DFT results

We ran r2SCAN+rVV10 on trigonal Cd2MnTe3 (P3m1) and found that its highest magnetic moment on any atom is 4.38 μB, its μ_0M_s is 0.00 T and its E(lowest non-FM order) − E(FM) is -45 meV per magnetic atom.
We ran r²SCAN on tetragonal FePt8 (I4/mmm) and found that its highest magnetic moment on any atom is 3.58 μB, its μ_0M_s is 0.51 T, its abs(P(E_F)) is 4 % and its E(lowest non-FM order) − E(FM) is 44 meV per magnetic atom.
When cubic ZrNbFe4 (F-43m) is calculated with r²SCAN, the highest magnetic moment on any atom is 2.50 μB, the μ_0M_s is 1.03 T, the abs(P(E_F)) is 24 % and the E(lowest non-FM order) − E(FM) is 68 meV per magnetic atom.
We ran r²SCAN on orthorhombic Mn3Fe (Pmmm) and found that its highest magnetic moment on any atom is 3.63 μB, its μ_0M_s is 1.22 T and its abs(P(E_F)) is 34 %.
When tetragonal Mn3Pt12Ga (P4/mmm) is calculated with r²SCAN, the highest magnetic moment on any atom is 4.08 μB, the μ_0M_s is 0.68 T, the abs(P(E_F)) is 19 % and the E(lowest non-FM order) − E(FM) is 8 meV per magnetic atom.
When hexagonal Ni2Mn3O8 (P6_3mc) is calculated with r2SCAN+U+rVV10, the highest magnetic moment on any atom is 2.57 μB, the μ_0M_s is 0.00 T and the E(lowest non-FM order) − E(FM) is -32 meV per magnetic atom.
When monoclinic Ca2BiMnO6 (P2_1/c) is calculated with r²SCAN, the highest magnetic moment on any atom is 2.65 μB, the μ_0M_s is 0.00 T, the abs(P(E_F)) is 0.00 % and the E(lowest non-FM order) − E(FM) is -17 meV per magnetic atom.
We ran r2SCAN+U on tetragonal KMoO(PO4)Cl (P4/nmm) and found that its highest magnetic moment on any atom is 0.42 μB, its μ_0M_s is 0.00 T and its E(lowest non-FM order) − E(FM) is -2 meV per magnetic atom. As measured, KMoO(PO4)Cl (C2/m) has an ordered moment of 0.54 μB (for Mo, 1.5 K, neutron powder diffraction).
We ran r²SCAN on Rb2Mn3O4 (Ibam) and found that its highest magnetic moment on any atom is 3.81 μB, its μ_0M_s is 0.00 T and its E(lowest non-FM order) − E(FM) is -272 meV per magnetic atom.
We ran r²SCAN on monoclinic Gd2ZrO5 (C2/c) and found that its highest magnetic moment on any atom is 6.83 μB, its μ_0M_s is 0.00 T and its E(lowest non-FM order) − E(FM) is -2 meV per magnetic atom.
When tetragonal Y2W2O7 (I4_1/a) is calculated with r2SCAN+U, the highest magnetic moment on any atom is 0.96 μB, the μ_0M_s is 0.34 T and the E(lowest non-FM order) − E(FM) is 1 meV per magnetic atom.
We ran r²SCAN on tetragonal ScNb2O6 (P4_2/mnm) and found that its highest magnetic moment on any atom is 0.19 μB, its μ_0M_s is 0.00 T, its abs(P(E_F)) is 0.00 % and its E(lowest non-FM order) − E(FM) is -10 meV per magnetic atom.
When tetragonal YTi2Fe9 (P4/mbm) is calculated with r²SCAN, the highest magnetic moment on any atom is 2.74 μB, the μ_0M_s is 1.27 T and the abs(P(E_F)) is 38 %.
We ran r2SCAN+rVV10 on hcp Sc (P6_3/mmc) and found that its highest magnetic moment on any atom is 0.45 μB, its μ_0M_s is 0.32 T, its abs(P(E_F)) is 16 % and its E(lowest non-FM order) − E(FM) is 14 meV per magnetic atom.
We ran r²SCAN on monoclinic Ba2Cr2Ti4O13 (C2/m) and found that its highest magnetic moment on any atom is 2.31 μB, its μ_0M_s is 0.00 T and its E(lowest non-FM order) − E(FM) is -14 meV per magnetic atom.
When tetragonal FeCrTeO6 (P4_2nm) is calculated with r²SCAN, the highest magnetic moment on any atom is 3.90 μB, the μ_0M_s is 0.24 T and the E(lowest non-FM order) − E(FM) is -75 meV per magnetic atom.
We ran r2SCAN+U on Sm2NiCoO6 (P21/c) (remark: 4f moments left out) and found that its highest magnetic moment on any atom is 1.55 μB, its μ_0M_s is 0.32 T and its E(lowest non-FM order) − E(FM) is 37 meV per magnetic atom.
When hexagonal Sc10In3Te3 (P-62m) is calculated with r2SCAN+rVV10, the highest magnetic moment on any atom is 0.23 μB, the μ_0M_s is 0.00 T, the abs(P(E_F)) is 0.00 % and the E(lowest non-FM order) − E(FM) is -5 meV per magnetic atom.
We ran r2SCAN+U on rhombohedral Zn2NiSeO6 (R3) and found that its highest magnetic moment on any atom is 1.69 μB, its μ_0M_s is 0.00 T and its E(lowest non-FM order) − E(FM) is -1 meV per magnetic atom.
When Ag2NiGeO4 (P2/m) is calculated with r2SCAN+U, the highest magnetic moment on any atom is 1.68 μB, the μ_0M_s is 0.00 T and the E(lowest non-FM order) − E(FM) is -6 meV per magnetic atom.
When tetragonal V4Ru5Zn (P4/mmm) is calculated with r²SCAN (remark: the magnetic order is undecided), the highest magnetic moment on any atom is 0.58 μB, the μ_0M_s is 0.13 T, the abs(P(E_F)) is 58 % and the E(lowest non-FM order) − E(FM) is 0.0 meV per magnetic atom.
We ran r2SCAN+U on monoclinic Li3Co3Ge6O16 (P2_1) (remark: the magnetic order is undecided) and found that its highest magnetic moment on any atom is 2.51 μB, its μ_0M_s is 0.00 T and its E(lowest non-FM order) − E(FM) is -3 meV per magnetic atom.
We ran r2SCAN+U on orthorhombic CsNiFeF6 (Imma) and found that its highest magnetic moment on any atom is 4.07 μB, its μ_0M_s is 0.25 T and its E(lowest non-FM order) − E(FM) is -43 meV per magnetic atom.
When rhombohedral La2ZnFeO6 (R-3) is calculated with r²SCAN (remark: the magnetic order is undecided), the highest magnetic moment on any atom is 1.70 μB, the μ_0M_s is 0.00 T and the E(lowest non-FM order) − E(FM) is -6 meV per magnetic atom.